Computed values

[HSE06] tetragonal NiO₂ in No. 141 (remark: doubtful: it includes the strain energy of another functional's geometry): structural energy difference relative to the P3̄m1 form = 305.2 meV/atom
[HSE06+D3] rhombohedral COTe in No. 160, +1% uniaxial strain along [11-20]: computed minimum direct band gap = 4.152 eV, strain energy per atom = -0.013 meV/atom, tension-positive uniaxial stress = 0.050 GPa
[LDA] orthorhombic CoCr₅ in No. 65: net magnetization = 0.38 μB per atom
[HSE06] tetragonal FeRh₄SnZn₂ in No. 123: net magnetization = 0.59 μB per atom
[MACE-MPA-0 (machine-learned potential)] tetragonal AuV₈ in No. 139: c44 = 45.05 GPa, Poisson's ratio (Hill) = 0.366, longitudinal wave velocity of the polycrystalline aggregate = 5.388 km/s, S-wave velocity of the polycrystalline material = 2.477 km/s, Debye temperature derived from elastic moduli = 346.3 K
[PBEsol] tetragonal Ba₂BiN₄V in No. 99, at 4 GPa: cell volume per atom = 16.9 Å3/atom
[r2SCAN-L] orthorhombic CClF₃ in No. 36, at 4 GPa: computed minimum direct band gap = 7.053 eV
[PBEsol] rhombohedral CuGePS in No. 160: D(E) averaged from about 0.2 eV below to about 0.2 eV above E_F = 0.085 states/eV per atom, shear modulus (VRH average) = 41.02 GPa, Young's modulus (Voigt–Reuss–Hill average) = 106.6 GPa, c11 = 142.8 GPa, c12 = 66.81 GPa, c13 = 49.78 GPa
[HSE06+BSE] rhombohedral FH₆NSi in No. 160, at 2 GPa: lowest direct exciton binding energy = 1.073 eV, reflectance at 589 nm = 6.470 %, refractive index at 589 nm = 1.682
[PBEsol] trigonal Cs₂F₆Mn in No. 164: a-axis lattice constant = 6.060 Å, lattice parameter c = 4.991 Å, mass density = 4.548 g/cm3, mean nearest-neighbor separation = 2.100 Å, shortest Cs–neighbor distance in the first coordination shell = 3.073 Å, first-shell Cs bond distance (max.) = 3.200 Å; vs measured: Cs2F6Mn (K2PtCl6 type, Fm-3m): density 4.068 g/cm³ (X-ray density)
[r2SCAN] cubic Co₃IrP₄Ti₄ in No. 215: 50th-percentile optical transition energy = 3.658 eV
[PBEsol] orthorhombic In₂O₃ in No. 36: E_form = -1.31 eV atom⁻¹; vs measured: In2O3 (Ia-3): formation enthalpy -925.8 kJ/mol (298 K, Kubaschewski thermochemical tables)
[MACE-MPA-0 (machine-learned potential)] monoclinic FeGe₂ScTa in No. 12, on the lattice of ScZrFeGe2: shear modulus (VRH average) = 46.98 GPa, Young's modulus (Voigt–Reuss–Hill average) = 120.6 GPa, Poisson's ratio (Hill) = 0.284, longitudinal wave velocity of the polycrystalline aggregate = 4.335 km/s, S-wave velocity of the polycrystalline material = 2.381 km/s, Debye temperature derived from elastic moduli = 306.6 K
[PBEsol] HgCd3STe3 in R3m: E_form = -0.34 eV atom⁻¹
[PBEsol] orthorhombic Al₂Se₃ in No. 33, at 3 GPa: m_h* (harmonic average over directions) = 0.314 m₀
[r2SCAN+D3(BJ)] V3Se2Te4 in P3m1: mass density = 6.172 g/cm3, mean nearest-neighbor separation = 2.636 Å, a-axis lattice constant = 3.513 Å, lattice parameter c = 20.67 Å, average of the 6 shortest interatomic distances from the V site = 2.637 Å
[PBEsol] tetragonal Ga₂Ir₃Nb in No. 123, at 5 GPa (remark: doubtful): shear modulus (VRH average) = 123.4 GPa, Young's modulus (Voigt–Reuss–Hill average) = 323.7 GPa, c11 = 473.6 GPa, c12 = 165.6 GPa, Poisson's ratio (Hill) = 0.312, longitudinal wave velocity of the polycrystalline aggregate = 5.323 km/s
[r2SCAN] orthorhombic Cu₃O₅Sr₂ in No. 65, -1.6% uniaxial strain along [100]: a-axis lattice constant = 3.853 Å, unit cell dimension b = 19.51 Å, lattice parameter c = 3.478 Å, mass density = 5.663 g/cm3, mean nearest-neighbor separation = 2.042 Å, shortest Cu–neighbor distance in the first coordination shell = 1.893 Å; vs measured: Cu3O5Sr2 (Cmmm): a = 3.929 Å (290 K, powder X-ray diffraction, on the paper's own axes)
[MACE-MPA-0 (machine-learned potential)] ScZrBi in I4/mmm: lowest optical phonon frequency at Γ (imaginary shown as negative) = 60.69 cm⁻¹
[MS0] orthorhombic Ag₅Al₆ in No. 71, at 1.5 GPa: D(E) averaged from about 0.4 eV below to about 0.4 eV above E_F = 0.302 states/eV per atom
[r2SCAN] triclinic Nb₃P₈Ta in No. 1, +2.4% biaxial strain in the (001) plane: strain energy per atom = 16.93 meV/atom, avg. in-plane stress (+ = tension) = 6.953 GPa
[rMS-RPBEl] tetragonal Cu₂Sn₂Y in No. 129: D(E) averaged from about 0.2 eV below to about 0.2 eV above E_F = 0.312 states/eV per atom
[HSE06] orthorhombic AlCo₆Sn₅ in No. 65: D(E) averaged from about 0.4 eV below to about 0.4 eV above E_F = 0.185 states/eV per atom, electron spin polarization in an energy window around E_F = 12.37 %, maximum site-projected spin moment = 1.195 μB
[PBEsol] orthorhombic CN₂NbTi₃ in No. 44: E_form = -1.30 eV atom⁻¹
[r2SCAN+rVV10] Ca2CrI6 in P-31m, at 1 GPa: computed E_g = 0.00 eV
[rVV10] orthorhombic CClN in No. 59: computed E_g = 5.38 eV
[PBEsol] rhombohedral Cl₆KRh in No. 148: E_form = -0.82 eV atom⁻¹
[LDA] Au2Cu7Sn3 in P3m1: D(E) averaged from about 0.4 eV below to about 0.4 eV above E_F = 0.335 states/eV per atom
[HSE06] Ca2BiNbO6 in C2/m: computed E_g = 2.93 eV
[HSE06] Cr5B3 in I4/mcm: D(E) averaged from about 0.4 eV below to about 0.4 eV above E_F = 0.518 states/eV per atom
[GLLB-SC] 1T-HfSe2 in P-3m1: m_h* (harmonic average over directions) = 0.295 m₀
[PBEsol] rhombohedral AgAu₃Bi₄O₈ in No. 166: E_form = -0.70 eV atom⁻¹